Computed values

Compound  Symmetry  Functional  Remark  Volume [Å³/atom]  experiment
CuAgBr2  P-4m2  vdW-DF-cx  -  26.0  -
monoclinic ordered Sn0.5Ge0.5S1.5Se0.5  C2/m  PBE  -  23.5  -
Cd4TeS3  P-43m  MACE-MPA-0+D3(BJ) (machine-learned potential)  -  27.5  -
monoclinic La4Sr3  Cm  PET-OMAD-S (machine-learned potential)  -  40.3  -
Zn4SO3  P-43m  PBEsol+D3  -  13.3  -
rhombohedral AgAsO3  R-3c  MACE-MPA-0 (machine-learned potential)  -  15.9  AgAsO3 (Pca21): volume 13.57 Å³/atom (diffraction)
tetragonal stannous fluoride  P41212  LDA  -  15.7  SnF2 (P212121): volume 18.11 Å³/atom (diffraction)
rhombohedral Al2CTe  R3m  PBEsol  -  19.0  -
Bi3SbSe3Te3  Pm  PBE+D3(BJ)  -  30.5  -
tetragonal Ba4FeO12Ta2Ti  I4/mmm  r²SCAN  -  13.5  -
chalcopyrite AgAlSe2  I-42d  PET-OMAD-S (machine-learned potential)  -  24.1  volume 23.83 Å³/atom (diffraction)
NiCu2  C2/m  SevenNet-l3i5 (machine-learned potential)  -  11.3  -
monteponite (cadmium oxide)  -  LDA  -  12.6  volume 12.95 Å³/atom (diffraction)
tetragonal Cd2Li4PdSn  P4/mmm  PBE  -  17.1  -
germanium  -  PBE  -  24.0  volume 22.63 Å³/atom (298 K, diffraction)
romarchite (tin monoxide)  -  rev-vdW-DF2  -  17.9  volume 18.13 Å³/atom (296 K, diffraction)
TiRuV4W2O20  Pm  r²SCAN+rVV10  -  15.0  -
rhombohedral thallium bismuth sulfide  R-3m  PBEsol  doubtful: it relaxed to a cell whose proportions differ from the given one's by over 8%  26.1  volume 26.59 Å³/atom (295 K, diffraction)
triclinic ordered Ge0.5Sn0.25Si0.25O2  P1  MACE-MPA-0 (machine-learned potential)  -  18.1  -
orthorhombic As2In3Sb  Imm2  PBE  -  31.8  -
orthorhombic ordered TiSi0.5Ge0.5  Cmmm  MACE-MPA-0 (machine-learned potential)  -  15.3  -
CrB-type molybdenum monoboride  -  CHGNet 0.3.0 (machine-learned potential)  -  10.5  MoB (I41/amd): volume 10.23 Å³/atom (diffraction)
monoclinic AlAs3Ga5P3  Cm  PET-MAD-S 1.6 (machine-learned potential)  -  21.5  -
zinc-blende gallium bismuthide  -  PET-OMat-S (machine-learned potential)  -  33.9  -
hexagonal BaSn5  P6/mmm  PBEsol  -  29.0  -
hexagonal Mg3Sr  P63/mmc  LDA  -  27.8  -
orthorhombic Al2B2P3Sb  Amm2  r²SCAN  -  17.7  -
tetragonal ordered Hf0.75Ti0.25C  P4/mmm  PBEsol  -  11.7  -
monoclinic ordered W0.5Mo0.5  P21/m  EAM (force field)  -  15.8  -
cubic AlCoCu  F-43m  PBE  -  14.2  -
rhombohedral ordered In0.5Al0.5N  R-3m  SevenNet-0 (machine-learned potential)  -  10.8  -
cubic Ba2ClNaO6  Fm-3m  MACE-MPA-0 (machine-learned potential)  -  15.5  -